{"compound": "P2Se5", "space_group": "Fdd2", "system": "(100)-plane biaxial strain: +2.4%", "method": "PBEsol", "harmonic average of the effective mass of holes over crystal directions [m0]": 0.712, "strain-induced change in total energy [meV/atom]": 1.030, "average in-plane stress (σ_xx + σ_yy)/2 (tensile > 0) [GPa]": 0.429}
{"compound": "Pt", "method": "PBEsol", "elastic stiffness c44 [GPa]": 77.62, "Poisson's ratio from the Hill-averaged bulk and shear moduli": 0.395, "longitudinal sound velocity v_l (polycrystalline) [km s⁻¹]": 4.184, "transverse wave speed c_T in a polycrystalline solid [km s⁻¹]": 1.743, "Debye temperature from elastic constants [K]": 238.0, "experimental value": "C44 77 GPa (fcc), Poisson's ratio 0.39 (298 K, annealed), longitudinal speed of sound 4080 m/s (fcc, 293 K), transverse speed of sound 1730 m/s, or 1.73 km/s (293 K), Debye temperature 225 K"}
{"compound": "Mg5Zn2O7", "space_group": "R-3m", "method": "SevenNet-l3i5 (machine-learned potential)", "elastic stiffness c44 [GPa]": 65.99, "Poisson's ratio from the Hill-averaged bulk and shear moduli": 0.275, "longitudinal sound velocity v_l (polycrystalline) [km s⁻¹]": 7.624, "transverse wave speed c_T in a polycrystalline solid [km s⁻¹]": 4.248, "Debye temperature from elastic constants [K]": 658.1}
{"compound": "Ir4Mn3Al", "space_group": "Im-3m", "method": "PBE", "total magnetic moment per atom [μ_B/atom]": 1.49}
{"compound": "Ru3Pt", "space_group": "P-6m2", "system": "-1.5% equibiaxial strain in (0001), other strain components zero", "method": "PBEsol", "D(E) averaged from about 0.2 eV below to about 0.2 eV above E_F [states/eV per atom]": 1.010, "strain-induced change in total energy [meV/atom]": 16.27, "average in-plane stress (σ_xx + σ_yy)/2 (tensile > 0) [GPa]": -12.82}
{"compound": "MgCu2ZnO4", "space_group": "Pm", "method": "PBEsol", "mean Cu-site bond distance (CN = 4) [Å]": 1.949}
{"compound": "BaB2S4", "space_group": "Cc", "system": "+2.4% biaxial strain in the (100) plane, other dimensions held", "method": "PBEsol", "calculated bandgap energy [eV]": 2.54}
{"compound": "Ti3Co3Ge2Si", "space_group": "P-62m", "method": "LAK", "D(E) averaged from about 0.2 eV below to about 0.2 eV above E_F [states/eV per atom]": 0.460, "spin polarization near the Fermi level [%]": -13.11, "largest local spin magnetic moment μ_spin [μB]": 1.222}
{"compound": "Hf2N2O", "space_group": "C2/c", "system": "(001)-plane biaxial strain: -3%", "method": "rSCAN", "CBM effective mass [m0]": 0.74}
{"compound": "fcc Ti", "method": "PBE", "volume [A^3/atom]": 17.3, "experimental value": "Ti (P63/mmc): volume 17.66 Å³/atom (diffraction)"}
{"compound": "Ba4BiSb", "space_group": "I4mm", "method": "LDA", "volume [A^3/atom]": 40.1}
{"compound": "MoSe2", "system": "two-dimensional structure, ε_biax = +1% in plane", "method": "GFN1-xTB (tight binding)", "remark": "without LO-TO splitting", "highest Γ-point phonon frequency [cm-1]": 298}